| Compound | Space group | System | Method | Remark | Result | expt. |
|---|---|---|---|---|---|---|
| Y8As4P3S | #166 | - | DFT (r2SCAN) | - | interband ε2 (3 eV) 8.5; interband ε2 (5 eV) 8.7 | - |
| ScFe4P2 | #136 | - | DFT (r2SCAN) | - | electrons per atom (filled shells, Sc 3d) 2.0; band centre from the Fermi level (filled shells, Sc 3d) -2.48 eV; electrons per atom (filled shells, Fe 3d) 6.8; band centre from the Fermi level (filled shells, Fe 3d) -2.84 eV; electrons per atom (filled shells, P 3p) 4.0; band centre from the Fermi level (filled shells, P 3p) -4.96 eV | - |
| SrMnSbO6 | P312 | - | r2SCAN+U | - | colour CIELAB (L*) 39; colour CIELAB (a*) 2; colour CIELAB (b*) -8; colour CIELAB (C*) 8 | - |
| CuAuAl | #107 | - | DFT (r2SCAN) | - | absorption of a small sphere in water (400 to 700 nm) 17 μm²/μm³; absorption of a small sphere in water (700 to 1350 nm) 4.7 μm²/μm³ | - |
| Ba5Ta4O15 | P-3m1 | - | GW (G₀W₀@r2SCAN) | - | computed least direct gap 5.12 eV; quasiparticle weight at valence top 0.76; quasiparticle weight at conduction bottom 0.81; computed band gap with spin-orbit coupling 4.98 eV; computed least direct gap with spin-orbit coupling 5.00 eV | band gap 3.98 eV (powder, UV-vis diffuse reflectance) |
| ThRuAsN | P4/nmm | 99Ru Mössbauer spectrum | DFT (r2SCAN) | - | isomer shift against Ru metal (Ru) -0.50 mm/s; quadrupole coupling (Ru) 0.34 mm/s; field gradient Vzz (Ru) 4.38 ×10²¹ V/m²; field gradient's asymmetry (Ru) 0.00 | - |
| MoCr3Ga2C2 | #156 | - | DFT (r2SCAN) | - | states at the Fermi level 0.24 per eV per atom | - |
| C6H15BaO13P3 | P-1 | - | hybrid DFT (HSE06) | - | computed band gap 4.79 eV | - |
| BaNb2O6 | #12 | - | DFT (r2SCAN) | - | distance to the next valence band 0.08 eV | - |
| ScMn2Sn2 | #139 | - | DFT (r2SCAN) | - | sizes of spin moments (with spin-orbit coupling, Mn) 3.91 μB; net spin moment (with spin-orbit coupling) 7.63 μB per formula unit | - |
| La6Mg2ON | #225 | - | r2SCAN+rVV10 | metallic, and in good metals electrons carry most of the heat | bulk over shear modulus 1.64; longitudinal sound speed 4.39 km/s; transverse sound speed 2.54 km/s; mean sound speed 2.82 km/s; Debye temperature 280 K; minimum lattice thermal conductivity 0.59 W/(m K) | - |
| BaCaBi | #129 | - | r2SCAN+rVV10 | - | interband ε2 (0.5 eV) 14; interband ε2 (0.75 eV) 7.2; interband ε2 (1 eV) 4.0; interband ε2 (1.25 eV) 5.3; interband ε2 (1.5 eV) 5.7; interband ε2 (2 eV) 5.2 | - |
| Ti4Mn3Au | P4/mmm | - | DFT (r2SCAN) | - | states at Fermi level with spin-orbit coupling 0.61 per eV per atom | - |
| Nb2VRh5 | #55 | - | DFT (r2SCAN) | - | energy of formation -0.51 eV per atom | - |
| Tl4MgNi4O12 | #1 | - | r2SCAN+U | - | electrons per atom (filled shells, O 2p) 5.0; band centre from the valence band top (filled shells, O 2p) -2.73 eV | - |
| TiTaWAl | #99 | - | DFT (r2SCAN) | metallic, and in good metals electrons carry most of the heat | electronic thermal conductivity by Wiedemann Franz at 300 K 15 W/(m K); bulk over shear modulus 2.27; longitudinal sound speed 5.03 km/s; transverse sound speed 2.65 km/s; mean sound speed 2.96 km/s; Debye temperature 347 K; minimum lattice thermal conductivity 0.89 W/(m K) | - |